rock-salt InN, keeping the ScN lattice by PBE+SOC => calculated minimum vertical band gap 2.035 eV; vs measured: unstrained InN (P63mc): band gap 0.7 eV (photoluminescence)
monoclinic Ge$_{8}$SSe$_{4}$Te$_{3}$ in Pm, monoclinic, +3% strain applied along the [010] axis by DFT (LDA) => calculated minimum vertical band gap 0.632 eV
monoclinic GeSi in Cm, monoclinic, +1.6% (010) biaxial strain by hybrid DFT (HSE06) => calculated minimum vertical band gap 1.515 eV
cubic C in Fd$\bar{3}$m, cubic, -1.5% (111) biaxial strain by DFT-PBEsol => calculated minimum vertical band gap 5.288 eV; vs measured: unstrained C (diamond, Fd-3m): smallest direct gap 7.4 eV (single crystal, 300 K, type IIa, optical)
trigonal F$_{12}$GaNbRb$_{4}$ in P$\bar{3}$m1, trigonal by DFT (r2SCAN) => calculated minimum vertical band gap 3.839 eV
orthorhombic Hf$_{2}$LaNaO$_{6}$ in Amm2, orthorhombic, pressurized to 6 GPa by HSE06@PBE => calculated minimum vertical band gap 5.812 eV
GaSe, nanosheet, uniaxial strain ε$_{yy}$ = -3%, y in-plane and ⊥ shortest lattice vector by HSE06@PBE => calculated minimum vertical band gap 2.929 eV
orthorhombic F$_{2}$Mg in Imma, orthorhombic, C2/m symmetry prior to optimization by PBE0 => calculated minimum vertical band gap 9.336 eV; vs measured: F2Mg (P42/mnm): band gap 12.0 eV
tetragonal Al$_{2}$Ga$_{4}$InN$_{8}$Sc in I$\bar{4}$m2, tetragonal by DFT-PBEsol => calculated minimum vertical band gap 1.732 eV
YSc2In3N6 in P3m1 by HSEsol => calculated minimum vertical band gap 2.702 eV
monoclinic C$_{8}$Si$_{7}$Sn in Pm, monoclinic by HSE06@PBE => calculated minimum vertical band gap 2.567 eV
trigonal BiGe$_{2}$S$_{5}$Sb in P3m1, trigonal by HSE06@PBE => calculated minimum vertical band gap 0.851 eV
cubic Al$_{3}$N$_{4}$Sc in Pm$\bar{3}$m, cubic, +1% strain applied along the [110] axis by r2SCAN0 => calculated minimum vertical band gap 4.460 eV
trigonal MgS$_{3}$TeZn$_{3}$ in P3m1, trigonal, +3% strain applied along the [11$\bar{2}$0] axis by hybrid DFT (HSE06) => calculated minimum vertical band gap 1.240 eV
hieratite (F$_{6}$K$_{2}$Si), +0.8% strain applied along the [001] axis by BLYP => calculated minimum vertical band gap 7.253 eV; vs measured: unstrained F6K2Si (Fm-3m): optical gap 9.6 eV (powder, 7.3 K, exciton peak in synchrotron VUV luminescence excitation spectrum)
tetragonal HfO$_{8}$Si$_{2}$Zr in I$\bar{4}$m2, tetragonal by DFT-PBE => calculated minimum vertical band gap 5.224 eV
orthorhombic GeSc$_{2}$SeTe$_{3}$ in Imm2, orthorhombic, -2.25% (100) biaxial strain by BLYP => calculated minimum vertical band gap 0.206 eV
beta-GaN by optB86b-vdW => calculated minimum vertical band gap 1.673 eV; vs measured: band gap 3.3 eV (zincblende, 0 K)
monoclinic GeN$_{8}$Si$_{5}$ in Pm, monoclinic, -3% (001) biaxial strain by DFT (r2SCAN) => calculated minimum vertical band gap 4.802 eV
MoSTe, nanosheet by HSE06@PBE => calculated minimum vertical band gap 1.974 eV
monoclinic Ga$_{8}$P$_{7}$Sb in Cm, monoclinic, +1.5% strain applied along the [010] axis by HSE06@PBE => calculated minimum vertical band gap 0.973 eV
trigonal AlIn$_{3}$N$_{4}$ in P3m1, trigonal by HSEsol => calculated minimum vertical band gap 1.122 eV
2H-SnS2 in P-3m1, -3.6% biaxial strain in the (0001) plane by PBE+D3(BJ) => calculated minimum vertical band gap 1.854 eV; vs measured: unstrained SnS2 (CdI2 type (C6), P-3m1): smallest direct gap 2.88 eV (direct transition, optical absorption)
orthorhombic O$_{2}$Zr in Pca2$_{1}$, orthorhombic, +0.5% (001) biaxial strain by DFT (r2SCAN) => calculated minimum vertical band gap 4.535 eV; vs measured: unstrained O2Zr (monoclinic, P21/c): smallest direct gap 5.3 eV (electron energy loss spectroscopy)